Calculated properties

RbLi2BrCl2 in Immm, orthorhombic by r²SCAN+rVV10 => volume 23.9 Å³/atom
YAg2Ga2 in I4/mmm, tetragonal, pressure: 10 GPa by PET-OMat-S (machine-learned potential) => volume 18.1 Å³/atom
Mg7S2Se2Te3 in R3m, rhombohedral by PBEsol => volume 27.9 Å³/atom
PdCu2Te6 in P-31m, trigonal, under biaxial strain of +1% in the (0001) plane by r2SCAN => volume 24.3 Å³/atom
HgMnTe2 in P3m1 by PET-OMat-S (machine-learned potential) (remark: not the ground state) => volume 34.2 Å³/atom
CCl3F3Si in C2/m, monoclinic, pressure: 1.5 GPa by PET-MAD-S 1.6+D3(BJ) (machine-learned potential) => volume 18.3 Å³/atom; vs experimental value: CCl3F3Si (C2/m) at ambient pressure: volume = 21.24 Å³/atom (diffraction)
Ba2Al3InO8 in P3 by r2SCAN => volume 15.9 Å³/atom
CaBi2HfO6 in R3, rhombohedral by PBEsol => volume 14.6 Å³/atom
MgZnS2 in P3m1 by AM05 => volume 21.0 Å³/atom
Ta6Mo in I4/mmm, -1.5% biaxial strain in the (110) plane by r2SCAN => volume 17.5 Å³/atom
Ca2GeO4 in Ama2 by MACE-MPA-0 (machine-learned potential) => volume 14.0 Å³/atom; vs experimental value: Ca2GeO4 (Pnma): volume = 14.46 Å³/atom (295 K, diffraction)
HfWSi in P-62m by r2SCAN => volume 16.4 Å³/atom
La2TiZnTa2O2 in P-4m2, tetragonal by PBEsol => volume 20.4 Å³/atom
Se in R-3m, rhombohedral by PBEsol+D3 => volume 23.8 Å³/atom; vs experimental value: Se (P21/c): volume = 28.47 Å³/atom (173 K, diffraction)
KNa2Pb2Cl8 in P-1, triclinic by r2SCAN => volume 30.5 Å³/atom
Li2InNiF8 in Cmmm, orthorhombic, pressure: 3 GPa by PBEsol => volume 10.7 Å³/atom
Ba2GaBi2 in Cmc21 by r2SCAN => volume 40.5 Å³/atom
TaWNb2S8 in P3m1 by HSE06+D3(BJ) => volume 17.9 Å³/atom
Ca3In3Sn2VO14 in P321, trigonal by r2SCAN => volume 14.3 Å³/atom
CsHgCoH6 in P312, trigonal, pressure: 3 GPa by vdW-DF3-opt1 => volume 12.4 Å³/atom
Fe2Si in P-3m1, trigonal, ISPIN = 1 by PBEsol => volume 10.2 Å³/atom
FeCoB2 in Pmc2_1, orthorhombic by PBEsol => volume 7.6 Å³/atom
double perovskite Ba2ZnWO6 by MACE-MPA-0 (machine-learned potential) => volume 14.1 Å³/atom; vs experimental value: volume = 13.37 Å³/atom (diffraction)
PdTi2Te4 in C2/m by r2SCAN => volume 24.5 Å³/atom
ZrTaAg8 in C2/m, monoclinic by PBEsol => volume 17.1 Å³/atom
Pt5Ru in Cmmm, orthorhombic by BEEF-vdW => volume 15.6 Å³/atom
Sr2Pd3ZnGe4 in P-4m2, tetragonal, -1% [001] uniaxial strain by HSE06 => volume 19.9 Å³/atom
Pb3Ti2SnO9 in Cm, -4.5% uniaxial strain along [001] by r2SCAN => volume 12.7 Å³/atom
CsBi4Te6 in C2/m, monoclinic by PET-OMAD-S (machine-learned potential) => volume 36.1 Å³/atom; vs experimental value: volume = 36.49 Å³/atom (293 K, diffraction)
Pb3GeS3Se in R3m, rhombohedral by PET-OMAD-S (machine-learned potential) => volume 24.5 Å³/atom
CFN in Imm2, orthorhombic, pressure: 1 GPa by HSE06+D3 => volume 15.3 Å³/atom
Na2CaMnP2O8 in P-3m1, trigonal by SevenNet-l3i5 (machine-learned potential) => volume 12.2 Å³/atom